DFT results

We ran DFT-HSE06 on KLaHgBr6 (P312) (at 1 GPa) and found that its calculated electronic band gap is 3.32 eV.
We ran SOGGA on AsBeHZn (P3m1, no. 156) and found that its calculated electronic band gap is 0.00 eV.
We ran DFT-r2SCAN on MgHg2ZnTe3S (Cm) and found that its calculated electronic band gap is 0.75 eV.
When GeS4Sc2 (R-3m, no. 166) (cell parameters taken from Sc2GeSe4) is calculated with HSE06+D3(BJ), the calculated electronic band gap is 0.00 eV.
We ran revTPSS on Li2NbO6Ta (Amm2, no. 38) (+0.5% (001) biaxial strain) and found that its calculated electronic band gap is 3.29 eV.
We ran DFT-r2SCAN on Au2GeS4Zn (I-42m, no. 121) (cell parameters taken from Ag2ZnGeS4) (remark: doubtful: the gap is so narrow that the bands may be crossed or inverted) and found that its calculated electronic band gap is 0.02 eV.
When Cd3STe2 (Imm2, no. 44) is calculated with AM05, the calculated electronic band gap is 0.66 eV.
When Se6Sn2Ti (R-3, no. 148) is calculated with DFT-PBEsol, the calculated electronic band gap is 0.00 eV.
We ran WC on Cd2Mg3ZnS2Se4 (P1) and found that its calculated electronic band gap is 1.85 eV.
When Cd4S3Se (R3m, no. 160) is calculated with r2SCAN+rVV10, the calculated electronic band gap is 1.16 eV.
We ran DFT-PBEsol on Mg2Se5Zn3 (R3m, no. 160) and found that its calculated electronic band gap is 1.50 eV.
We ran HISS+SOC on La2Zn (C2/c, no. 15) (cell parameters taken from MgLa2) and found that its calculated electronic band gap is 0.00 eV.
When CoNi2Ru (I4/mmm, no. 139) is calculated with DFT-PBEsol, the calculated electronic band gap is 0.00 eV.
We ran B3PW91 on KSiO2H (Cmcm) and found that its calculated electronic band gap is 6.44 eV.
We ran HSE12 on CdCl2HgTl2 (P-4m2, no. 115) and found that its calculated electronic band gap is 0.00 eV.
We ran evGW0@r2SCAN on BeCd3S2Se2 (R3m) (+0.5% biaxial strain in the (10-10) plane) and found that its calculated electronic band gap is 1.94 eV.
When CuIr3 (Cmmm, no. 65) (-1.2% axial strain in the [100] direction) is calculated with LDA+SOC, the calculated electronic band gap is 0.00 eV.
When kesterite Ag2S4SiZn is calculated with DFT-HSE06, the calculated electronic band gap is 2.78 eV. As measured, Ag2S4SiZn (monoclinic, Pc) has a band gap of 3.28 eV (direct).
When Mg2S3Te3Zn4 (P3m1, no. 156) (cell parameters taken from Cd2Zn4S3Te3) is calculated with DFT-PBEsol, the calculated electronic band gap is 0.36 eV.
When δ′-NNb (P6_3/mmc, no. 194) (+0.5% (11-20) biaxial strain) is calculated with DFT-HSE06, the calculated electronic band gap is 0.00 eV. In the lab, unstrained NNb (Fm-3m) shows a band gap of 0 eV (a metal, no gap).
When 1T-HfS2 (P-3m1) (-4.5% uniaxial strain along [11-20], other dimensions held) is calculated with QSGW, the calculated electronic band gap is 1.70 eV. In experiments on unstrained HfS2 (P-3m1), the band gap is 2.02 eV (300 K, transmittance and thermoreflectance).
When O6Sc2Sr3 (I4/mmm, no. 139) (cell parameters taken from Sr3Al2O6) is calculated with DFT-HSE06, the calculated electronic band gap is 4.03 eV.
When Ga2O3 (Pbcn, no. 60) (+0.5% (010) biaxial strain) is calculated with DFT-HSE06, the calculated electronic band gap is 4.25 eV. As measured, unstrained Ga2O3 (beta, monoclinic, C2/m) has a band gap of 4.85 eV.
We ran rVV10 on Ge3S2Se2Te2 (P3m1, no. 156) (cell parameters taken from Hf3S2Se2Te2) and found that its calculated electronic band gap is 0.00 eV.
When Br4Cs2Pb (C2/m, no. 12) (-1% (010) biaxial strain) is calculated with r2SCAN+rVV10, the calculated electronic band gap is 3.13 eV.
When As4HgSn2Zn (I-4, no. 82) (cell parameters taken from HgZnSn2Sb4) is calculated with DFT-PBEsol, the calculated electronic band gap is 0.00 eV.
When Al5C3N (P6_3mc, no. 186) (+1% (0001) biaxial strain) is calculated with DFT-HSE06, the calculated electronic band gap is 1.75 eV. As measured, unstrained Al5C3N (alloy, P63/mmc) has a band gap of 2.2 eV.
When Ag2Cl6GePb (R3, no. 146) is calculated with DFT-PBEsol, the calculated electronic band gap is 2.66 eV.
We ran HISS on AlMo5 (Cmmm, no. 65) (cell parameters taken from Nb5Al) and found that its calculated electronic band gap is 0.00 eV.
We ran DFT-HSE06 on Ag2CoSe4Sn (I-4, no. 82) (remark: not the ground state; doubtful) and found that its calculated electronic band gap is 0.76 eV.
When Al3GaP2Sb2 (R3m, no. 160) is calculated with DFT-HSE06, the calculated electronic band gap is 0.55 eV.
We ran DFT-r2SCAN on Ta6C3N (R3) and found that its calculated electronic band gap is 0.00 eV.